Computed values

GGA-PBE run on ZnSeO4 (zinc selenate) (No. 13) finished: a-axis length = 4.685 Å, cell parameter along the b axis = 5.625 Å, lattice parameter c = 4.851 Å, ρ = 5.443 g/cm3, average nearest-neighbor distance = 1.821 Å, conventional unit cell angle β = 96.03 deg
MACE-MPA-0 (machine-learned potential) run on 1T-platinum(IV) selenide, neutral Pt vacancy (VPt), -1.5% biaxial (0001) strain, 27-atom supercell, Pt-rich conditions (remark: doubtful: it includes the strain energy of another functional's geometry) finished: defect formation energy = 1.6 eV
PW91 run on NbMoN2 (niobium molybdenum nitride) (No. 25), C on the N site (CN) (next to 2 Mo and 4 Nb), 6.25% C-doped finished: DOS within ~0.4 eV of EF = 0.365 states/eV per atom
MACE-MPA-0 (machine-learned potential) run on SnO2 (tin(IV) oxide) (No. 154) finished: cell volume per atom = 19 Å^3/atom [measured: SnO2 (P42/mnm): volume 11.92 Å³/atom (diffraction)]
GGA-PBEsol run on Mg2LaTaO6 (magnesium lanthanum tantalum oxide) (No. 148), Sr on the La site (SrLa), site fraction 1/4 finished: substitution energy = 3.6 eV
PET-OMat-S (machine-learned potential) run on In3AlPAs2Sb (No. 38) finished: incompressibility = 55 GPa
TPSS run on Cr3Si (Pm-3n), Ga substituting for Si, 1 in 8 (remark: doubtful: it includes the strain energy of another functional's geometry) finished: substitution energy = 1.2 eV
r2SCAN+D3(BJ) run on 3C-carborundum (No. 216), (110) surface plane, d_slab = 10.8 Å, hydrogen termination finished: ionization energy = 5.3 eV
SevenNet-l3i5 (machine-learned potential) run on alpha-gallium(III) fluoride, neutral Ga vacancy (VGa), 32-atom host supercell, Ga-rich regime (remark: doubtful) finished: defect formation energy = 13.9 eV
GGA-PBEsol run on α-cristobalite-like CO2 (P41212) finished: a-axis length = 4.029 Å, lattice parameter c = 5.582 Å
WC run on Co-Pd-Ni compound CoPd2Ni (No. 25), (110) surface plane, 8.5-Å-thick slab finished: DOS within ~0.2 eV of EF = 1.187 states/eV per atom, spin polarization P close to the Fermi level = -73.47 %, largest local spin magnetic moment μ_spin = 2.042 μB
GGA-PBEsol run on TaNb5C6 (tantalum niobium carbide) (No. 174), neutral Nb vacancy (VNb) (site 1 of 4), 36-atom simulation cell finished: average nearest-neighbor outward relaxation at the defect site = 0.487 Å, maximum change in position of a host atom = 0.487 Å
r²SCAN run on Ga2NAs (No. 156), neutral N vacancy (VN), 36-atom simulation cell finished: average nearest-neighbor outward relaxation at the defect site = -0.253 Å, maximum change in position of a host atom = 1.675 Å
WC run on rock-salt titanium(III) nitride, (110) surface plane, 8.9-Å-thick slab (remark: doubtful: it includes the strain energy of another functional's geometry) finished: surface formation energy = 2.9 J m⁻²
GGA-PBEsol run on In2Al3 (P-1) finished: cell volume per atom = 20 Å^3/atom
PBE+D3(BJ) run on CSi3 (No. 156), (11-20) surface plane, 5.1-Å-thick slab finished: vacuum work function = 5.1 eV
PBE+D3 run on β-SrSi2 (I41/amd), (110) surface, 7.8 Å film (remark: doubtful: it includes the strain energy of another functional's geometry) finished: surface formation energy = 0.9 J m⁻²
r²SCAN run on Nb2CN (No. 156), neutral interstitial H atom (H_i), 36-atom simulation cell finished: DOS within ~0.4 eV of EF = 0.526 states/eV per atom
r²SCAN run on YTaC2 (R-3m), (11-20) surface, 8.1 Å film finished: surface formation energy = 2.6 J m⁻²
MACE-MPA-0 (machine-learned potential) run on Ti3V2Si3 (titanium vanadium silicide) (No. 193), neutral vanadium vacancy (Vac_V), pure-element reservoirs, 32-atom supercell finished: defect formation energy = 2.6 eV
r²SCAN run on rhombohedral cadmium metastannate, (11-20) surface plane, 5.5-Å-thick slab finished: electron affinity = 5.0 eV
r²SCAN run on NiPtGeSi, (010) thin film, ca. 12 Å thick, outermost platinum exchanged for iridium (remark: doubtful) finished: D(EF) = 0.327 states/eV per atom
LDA run on CsI (caesium iodide), (110) thin film, with a thickness of about 10 Å finished: theoretical bandgap = 3.4 eV
GGA-PBE run on In2Ga3As5 (indium gallium arsenide) (No. 5) (remark: doubtful: it includes the strain energy of another functional's geometry) finished: formation energy per atom = -0.3 eV/atom
r2SCAN+rVV10 run on ReMoS2Te2 (No. 44), (110) surface plane, 15.0-Å-thick slab (remark: doubtful: it includes the strain energy of another functional's geometry) finished: surface formation energy = 0.6 J m⁻²
GGA-PBE run on Ti3Co2NiSi3 (titanium cobalt nickel silicide) (No. 38), Mg on the Ti site (MgTi) (15-fold site), site fraction 1/12 finished: a-axis length = 3.717 Å, cell parameter along the b axis = 10.45 Å, lattice parameter c = 6.074 Å, average nearest-neighbor distance at the 15-coordinate dopant site = 2.854 Å, volume change per atom = 0.490 %
r²SCAN run on HfZr2N3 (hafnium zirconium nitride) (No. 139), (110) surface plane, 6.8-Å-thick slab finished: vacuum work function = 2.0 eV
PBEsol+D3 run on Bi2InSbTe3Se3 (Cm) (remark: doubtful: it includes the strain energy of another functional's geometry) finished: alloy formation enthalpy from the Cm parent compounds Bi2InSbTe6 and Bi2InSbSe6 = 9.429 meV per atom
r2SCAN+D3(BJ) run on monoclinic hafnium(IV) oxide, neutral O vacancy (VO) (4-fold site), 24-atom simulation cell finished: theoretical largest energy gap near the Fermi level = 2.382 eV, theoretical E_LUMO − E_HOMO = 1.723 eV [measured: undoped HfO2 (monoclinic, P21/c): band gap 6.0 eV (approximate)]
GGA-PBE run on Ta4Zn5 (I4/mmm), Ag substituting for Zn (12-fold site), 6.67% Ag finished: DOS within ~0.4 eV of EF = 0.510 states/eV per atom
MACE-MPA-0 (machine-learned potential) run on SnGeO4 (Pnc2), neutral O vacancy (next to 2 Ge and 1 Sn), 24-atom cell, from the pure elements finished: defect formation energy = 4.0 eV
LDA run on PtP2SnSe6 (C2), sheet, 1 layer (remark: doubtful: it includes the strain energy of another functional's geometry) finished: formation energy per atom = -0.1 eV/atom